Simulation summary

schafarzikite-type CoSb₂O₄ by r2SCAN+U => maximum altermagnetic spin splitting 0.22 eV, mean altermagnetic spin-splitting energy ⟨ΔE⟩ 0.033 eV, energy of the lowest non-altermagnetic order relative to the lowest altermagnetic order 2.2 meV per magnetic atom
Co₂Sr₂O₅ (Pmc2₁) by HSE06 => volume 13.3 Å^3/atom; vs lab value: Co2Sr2O5 (Ima2): volume = 13.36 Å³/atom (diffraction)
NaH2BCO5 (P21) by r2SCAN+rVV10 => volume 9.2 Å^3/atom
MoLiKO₄ (P6₃) by r2SCANh => net spin moment 0.00 μB per atom
AlBe₂CN (Pnma) by r2SCAN => modulus of rigidity (G) 159 GPa, Young's modulus 374 GPa
KTcO2F (I41/amd) by a study of an altermagnet's splitting in HSE06 (with r2SCAN+rVV10's k-mesh correction) => average altermagnetic splitting ⟨ΔE⟩ from HSE06 0.061 eV
HfFeCsTe₄ (Cm) by r2SCAN => volume 37.7 Å^3/atom
Ba2RhSb2 (Ibam) by r2SCAN+rVV10 => volume 34.6 Å^3/atom
WVTlO₆ (Ima2), temperature: 1200 by PET-MAD corrected by r2SCAN, by heating in classical dynamics => Ts (first symmetry-changing transition of the MD-averaged structure, DFT-corrected ML potential) 262 K
YRbCs₂Br₆ (P2₁/c) by r2SCAN+rVV10 => ρ 3.78 g/cm³, energy relative to the most stable decomposition products 24 meV per atom, cohesive energy per atom 3.68 eV per atom
Be₂KRbO₃ (Pnma) by r2SCAN+rVV10 => ρ 3.04 g/cm³, energy relative to the most stable decomposition products 8 meV per atom, cohesive energy per atom 4.91 eV per atom
Fe₂CdS₄ (I4̄) by r2SCAN+rVV10 => largest site-resolved magnetic moment 3.39 Bohr magnetons, saturation magnetization 0.00 T, lowest energy among non-FM spin configurations, referenced to FM -526 meV per magnetic atom
Li₅PO (P2₁/m) by r2SCAN+rVV10 => volume 11.5 Å^3/atom
BrCl (Cmcm) by r2SCAN+D4 => theoretical band gap 1.99 eV
AmB₆ (Pm3̄m) by PBE => ρ 7.24 g/cm³, cohesive energy per atom 6.08 eV per atom, density of states at the Fermi energy 0.37 per eV per atom
ReAgO₄ (I4₁/a) by evGW0 from r2SCAN => evGW0 direct band gap 4.77 eV
RhLi (Pm3̄m) by PBE => theoretical band gap 0.00 eV; vs lab value: RhLi (P-6m2): band gap = 0 eV (a metal, no gap)
CdGaAlS4 (I-4) by HSEsol => theoretical band gap 3.14 eV
VOF (P2₁/c) by r2SCAN => theoretical band gap 0.00 eV
Cd₂LaCsTe₄ (P3m1) by HSE06 => theoretical band gap 1.94 eV
ordered LiI₀.₅Cl₀.₅ (P4̄m2) by r2SCAN+rVV10 => net spin moment 0.00 μB per atom
B33 PtHf by PBE => modulus of rigidity (G) 57 GPa, Young's modulus 154 GPa
Pd₂MgGd (Fm3̄m), compare: mixture by RPBE => DFT-RPBE band gap energy Eg 0.00 eV
AgIO₃ (C2) by PBEsol => volume 16.6 Å^3/atom; vs lab value: AgIO3 (Pca21): volume = 15.94 Å³/atom (diffraction)
Mn₂La₃Si₂H₅ (I4/mmm) by r2SCAN => net spin moment 0.00 μB per atom
Ti3NH4 (R-3m) by r2SCAN => enthalpy of formation -0.92 eV per atom
PdSr₄Ba₃ (I4/m) by r2SCAN => largest site-resolved magnetic moment 0.09 Bohr magnetons, saturation magnetization 0.01 T, Fermi-level spin polarization magnitude 18 %, lowest energy among non-FM spin configurations, referenced to FM 23 meV per magnetic atom
LiThSi (I4/mmm), no spin by r2SCAN => enthalpy of formation -0.45 eV per atom
WBa₃O₆ (R3̄) by HSE06 => net spin moment 0.00 μB per atom
GdScO3 (Pnma), U: 5, valence: 3 by r2SCAN+U, with Gd³⁺ and U = 5 eV => r2SCAN+U energy of the highest occupied 4f state -4.9 eV, position of the lowest unoccupied 4f level (r2SCAN+U) 7.0 eV
Tc₂LaRbO₆ (Fm3̄m) by r2SCAN => ρ 6.83 g/cm³, energy relative to the most stable decomposition products 17 meV per atom, cohesive energy per atom 5.65 eV per atom
MgNaK₃TeO₆ (C2) by r2SCAN => net spin moment 0.00 μB per atom